Cu2O (Pn-3m), (111) surface, 7.3 Å film by PBEsol → ionization energy 4.89 eV [expt.: ionisation energy 5.78 eV ((111) face, 90 K, 6 eV laser photoemission)]
orthorhombic sodium silver chloride (Na3Ag2Cl5) (Immm, No. 71), (010) surface plane, 5.5 Å film by PBEsol → ionization energy 5.32 eV